We ran DFT (PBE) on ScVC2 (P6_3/mmc, hexagonal) and found that its lattice constant a is 3.292 Å and its lattice constant c is 9.141 Å.
We ran PBE0 on RbO3Cl (R3m, rhombohedral) (+1.6% [1-100] uniaxial strain) and found that its calculated smallest direct gap is 7.749 eV.
We ran GW (G0W0@PBEsol) on KBiHf2O6 (Amm2, orthorhombic) and found that its calculated smallest direct gap is 5.287 eV.
When Cs4LiAgV2O8 (Cm) (+3% uniaxial strain along [100]) is calculated with HSE06 hybrid DFT, the calculated band gap is 4.6 eV.
When RuNiGeSi (Pmn2_1, orthorhombic) is calculated with r2SCAN meta-GGA, the longest distance from Ge to its first shell of neighbours is 2.711 Å.
When ordered Mg0.5Zn0.5O (R3m, rhombohedral) ((0001)-plane biaxial strain: +2.4%) is calculated with GW (G0W0@PBE), the calculated band gap is 3.3 eV. Experiment gives Mg0.5Zn0.5O (alloy, P63mc) a band gap of 4.5 eV (film).
When w-boron nitride (-2% [11-20] uniaxial strain) is calculated with PBE+D3, the calculated smallest direct gap is 8.096 eV. When BN (hexagonal (layered), P63/mmc) is measured, the smallest direct gap is 6.42 eV (film, 300 K, photocurrent excitation spectroscopy).
We ran DFT (PBEsol) on SiC (carborundum) (Cm, monoclinic) and found that its density of states within about 0.2 eV of the Fermi level is 0.217 states/eV per atom.
When GaAlAsSb (Pmm2, orthorhombic) is calculated with HSE06@PBE (remark: doubtful: the step to a band edge, which was taken from another method's bands, may not hold here), the calculated band gap is 0.7 eV.
We ran DFT (PBEsol) on MgB12C2 (R-3m) and found that its density is 2.566 g/cm³, its mean distance to the nearest neighbour is 1.672 Å and its lattice constant a is 5.581 Å.
We ran rigid-ion Morse (force field) on ZrGeSi2O8 (C2, monoclinic) (remark: without LO-TO splitting) and found that its highest zone-center phonon frequency is 1051 cm-1.
We ran AM05 on antifluorite Mg2Sn (Fm-3m) and found that its lowest optical phonon at the zone centre (negative if imaginary) is 190.4 cm⁻¹.
When cubic germanium monoselenide is calculated with r2SCAN+rVV10, the volume is 22 Å³/atom. In the lab, GeSe (Pnma) shows a volume of 22.57 Å³/atom (diffraction).
We ran WC on TiReB (Fmmm, orthorhombic) and found that its volume is 12 Å³/atom.
When cubic perovskite monostrontium ruthenate (at 2.5 gigapascals) is calculated with PET-OMat-S (machine-learned potential), the volume is 12 Å³/atom. Experimentally, SrRuO3 (Pnma) at ambient pressure has a volume of 12.08 Å³/atom (diffraction).
We ran vdW-DF on RbK2Mn2F7 (I4/mmm, tetragonal) (remark: not the ground state) and found that its calculated band gap is 1.9 eV.
When B-niobia (-1% [010] uniaxial strain) is calculated with DFT (PBE), the hole mass (harmonic mean over directions) is 3.464 m_e, the energy relative to the unstrained cell is 0.643 meV/atom and the uniaxial stress, positive in tension is -1.443 GPa.
We ran rSCAN on ordered Sn0.5Ge0.5 (P6_3mc, hexagonal) and found that its density of states within about 0.2 eV of the Fermi level is 0.018 states/eV per atom.
When TaWN2 (P-6, hexagonal) (fixed TaNbN2 cell) is calculated with optB88-vdW, the calculated band gap is 0.0 eV.
We ran DFT (PBEsol) on FeRhPtAl (Pmmm) (+3% uniaxial strain along [010]) and found that its density of states within about 0.2 eV of the Fermi level is 0.824 states/eV per atom, its mean Fermi velocity is 2.798 10⁵ m/s, its spin polarisation near the Fermi level is -75.46 %, its largest spin moment on one atom is 3.000 μB, its energy relative to the unstrained cell is 6.387 meV/atom and its uniaxial stress, positive in tension is 5.303 GPa.
When PdSe (palladium monoselenide) (Fm-3m, cubic) is calculated with DFT (PBEsol), the formation energy is -0.2 eV/atom.
When ordered Sc0.5Ga0.5N (P3m1, trigonal) is calculated with DFT (PBEsol), the lowest optical phonon at the zone centre (negative if imaginary) is 145.9 cm⁻¹ and the mean electronic relative permittivity is 6.605.
When In4P3Sb (Amm2) (+2.4% uniaxial strain along [010]) is calculated with DFT-LDA, the calculated band gap is 0.0 eV.
When cubic perovskite barium tin oxide is calculated with DFT (PBE), the shear modulus (Hill average) is 88.81 GPa, the Young's modulus (Hill average) is 217.9 GPa, the Poisson's ratio (Hill average) is 0.227, the longitudinal speed of sound in a polycrystal is 6.050 km/s and the transverse speed of sound in a polycrystal is 3.595 km/s. Experiment gives it a shear modulus of 99.9 GPa (cubic, ceramic), a Young's modulus of 244 GPa (ceramic, 298 K, 95% dense), a Poisson's ratio of 0.22 (ceramic, 298 K, 95% dense, derived from measured E and G), a longitudinal speed of sound of 6.37 km/s (at 95% of full density, at room temperature, by ultrasonic pulse-echo, on a polycrystal) and a transverse speed of sound of 3333 m/s (cubic, single crystal, 298 K, flux-grown).